Calculated properties

At the PBE level, Ga4Al3Zn in Cm, No. 8 shows an electronic density of states near the Fermi level (within about 0.4 eV) of 0.249 states/eV per atom and an energy of mixing ΔE_mix (reference states: GaAl and GaZn, both in space group Aem2) of -2.688 meV/atom.

At the PBEsol level, LiAl5O8 in Pmna, No. 53 shows a bulk modulus B of 204 GPa.

At the RPBE level, the (110) face of clausthalite (lead selenide) (10.7 Å thick film) (remark: doubtful: the gap is so narrow that the bands may be crossed or inverted) shows a calculated minimum direct band gap of 0.070 eV. Measurements on bulk PbSe (rocksalt, Fm-3m) find a smallest direct gap of 0.29 eV (300 K).

At the r²SCAN+rVV10 level, a sheet of BiSbSeTe2 in P21/m (2 layers) shows a CBM depth below vacuum of 4.47 eV.

According to PBEsol, iron diantimonide in I4/mcm, No. 140 has a unit cell dimension a of 6.279 Å and a unit cell dimension c of 5.669 Å.

According to PBE+D3(BJ), the (110) SrCaSbI surface in P4/mmm, No. 123 (9.9 Å thick film) has an E_vac − E_VBM of 3.50 eV.

At the r²SCAN+D3(BJ) level, Ga2Al4P3Sb3 in Pm, No. 6 shows a cell volume per atom of 24.3 Å³/atom.

According to LDA, iridium has a cell volume per atom of 13.9 Å³/atom. In the lab, it shows a volume of 14.15 Å³/atom (diffraction).

According to r²SCAN, a neutral Hf-on-Ti antisite (site 2 of 2) in HfZrTi2O8 in Pmm2 (24-atom cell) has a calculated width of the largest electronic gap close to E_F of 2.582 eV and a calculated energy separation between the highest filled and lowest empty states of 2.582 eV.

At the PBE level, a 2D slab of SnPtSe4 in C2/m, No. 12 (2L) shows an E_vac − E_VBM of 5.34 eV.

According to PBEsol, a 2D slab of In2Ga2SeS3 has a ΔE_mix vs. isostructural 2D InGaS2 and 2D InGaSe2 of 9.480 meV/atom.

According to PBEsol, the (11-20) ScGaAlN3 surface in P3m1, No. 156 (6.4 Å thick film) has a surface energy σ of 1.67 J m⁻².